r²SCAN gives a (100) slab of MnRbCs2O4 (Imm2, no. 44) (thickness t = 15.7 Å) a CBM depth below vacuum of 1.50 eV. r²SCAN predicts that the (11-20) surface of hexagonal Gd2O2S (P-3m1) (5.7 Å film) has an ionisation energy of 4.18 eV. GGA-PBEsol gives TiKCs2F6 (Fm-3m, no. 225) a lattice parameter a of 9.050 Å. In the lab, TiKCs2F6 (Fm-3m) shows a = 9.115 Å (diffraction). LDA predicts that BiInNi3 (P-6m2, no. 187) (remark: doubtful: it includes the strain energy of another functional's geometry) has a formation energy from the elements of 0.12 eV atom⁻¹. GGA-PBEsol gives neutral interstitial thallium (Tl_{i}) in Mo2AlTlO8 (P-3m1, no. 164) (relative to the pure elements, supercell of 36 atoms) a formation energy of 1.86 eV. GGA-PBEsol gives a (101) slab of scheelite-type ReNaO4 (thickness t = 9.8 Å) a surface formation energy of 0.17 J m-2. r²SCAN predicts that AlS (C2/m, no. 12) has a theoretical band-gap energy of 1.65 eV. r²SCAN gives a germanium-on-arsenic substitution (Ge_{As}) in ScBa2AsO6 (Fm-3m, no. 225) (1-in-4 replacement) a lattice parameter a of 8.025 Å, a mean dopant-site bond length (CN = 6) of 1.932 Å and a relative change in mean atomic volume of 0.737 %. r²SCAN predicts that a (010) film of Ir2MnTe6 (about 8 Å thick (on the ordered crystal's own axes), with Rh for the outermost Ir) (remark: doubtful) has a WF of 4.79 eV. GGA-PBEsol predicts that Hg2MgTe3 (Cmc21, no. 36) has a B_0 of 39 GPa. r²SCAN predicts that a (11-20) slab of HgMnTe2 (R-3m, no. 166) (thickness t = 3.8 Å) has a CBM depth below vacuum of 4.35 eV. HSE06 gives the (10-10) surface of Ca6NiSb2 (P-62m) (21.4 Å film) (remark: doubtful: it includes the strain energy of another functional's geometry) a surface formation energy of 0.52 J m-2. HSE06 predicts that a (100) slab of K4OBr2 (I4/mmm, no. 139) (thickness t = 10.2 Å) has a theoretical band-gap energy of 2.18 eV. PET-OMAD-S (machine-learned potential) predicts that Au4RhY5 (P4/mmm, no. 123) has a C44 of 35.74 GPa, a ν_H of 0.341, a v_L (polycrystal) of 3.676 km/s, a transverse elastic wave velocity in the polycrystal of 1.807 km/s and a Debye temperature (elastic) of 216.6 K. r²SCAN predicts that TaHfVC3 (P3m1, no. 156) has a DOS within ~0.4 eV of E_F of 0.298 states/eV per atom. r²SCAN+D3(BJ) gives a neutral antimony antisite on the indium site (Sb_{In}) (site 1 of 2) in In2BiSb3Te9 (P1, no. 1) (relative to the pure elements, supercell of 30 atoms) a formation energy of 0.62 eV. SevenNet-l3i5 (machine-learned potential) predicts that the (0001) surface of VPd3 (P63/mmc) (4.4 Å film) has a surface formation energy of 1.05 J m-2. r²SCAN gives neutral interstitial sulfur (S_{i}) in ordered Hg0.5Zn0.5S (Pm, no. 6) (24 atoms per supercell) a theoretical maximum gap around the Fermi energy of 0.806 eV and a theoretical ε(lowest unoccupied) − ε(highest occupied) of 0.806 eV. PET-OMAD-S (machine-learned potential) gives a nitrogen-on-carbon substitution (N_{C}) in Al2V3C (P4132, no. 213) (1-in-4 replacement) a ΔE_sub of -1.66 eV. GGA-PBEsol gives a silver-on-gold substitution (Ag_{Au}) in AuPd2Pt (C2/m, no. 12) (1-in-9 replacement) a DOS within ~0.4 eV of E_F of 1.261 states/eV per atom. SOGGA11-X gives Si substituting for As (site 1 of 2) in Cd2Ge2PAs3 (C2) (1 in 12) (remark: doubtful) a theoretical maximum gap around the Fermi energy of 1.597 eV and a theoretical ε(lowest unoccupied) − ε(highest occupied) of 1.597 eV. r²SCAN gives a neutral Ga-on-Rh antisite in YRhGa (Pnma) (24-atom cell) an average nearest-neighbor outward relaxation at the defect site of 0.040 Å and a largest host-atom relaxation distance of 0.175 Å. r²SCAN gives the (101) surface of ZrNb2N (P4/nmm) (9.4 Å film) a mean NN distance of 2.292 Å, a separation of the film's two opposite outermost atomic planes of 8.130 Å and a shortest interatomic distance of 2.041 Å. GGA-PBEsol predicts that a (110) slab of Nb3Ti2N5 (I4/mmm, no. 139) (thickness t = 6.5 Å) has a DOS within ~0.2 eV of E_F of 0.610 states/eV per atom.